Computed values

Au4 In1 Pd1(100) (C2/m), 13.0 Å film by MVS => DOS within ~0.2 eV of EF 0.335 states/eV per atom
Mn2 Si2 Y1 (I4/mmm) by HSE06 => DOS within ~0.2 eV of EF 0.300 states/eV per atom, spin polarization P close to the Fermi level 3.83 %, max. atomic spin moment ms 3.458 Bohr magnetons; vs experiment: ordered moment 2.4 μB (for Mn, 80 K, neutron powder diffraction)
Al1 Ni1 Th1(10-10) (P-62m), 6.0 Å film by HISS+SOC => DOS within ~0.2 eV of EF 0.565 states/eV per atom
Ag1 Hf1 In1 Pd1 (F-43m) by PBEsol => DOS within ~0.2 eV of EF 0.383 states/eV per atom, Fermi-surface average of vF 5.446 10⁵ m/s, GH 31.42 GPa, Young's modulus E in the Hill approximation 87.90 GPa, second-order elastic constant C11 153.7 GPa, second-order elastic constant C12 140.2 GPa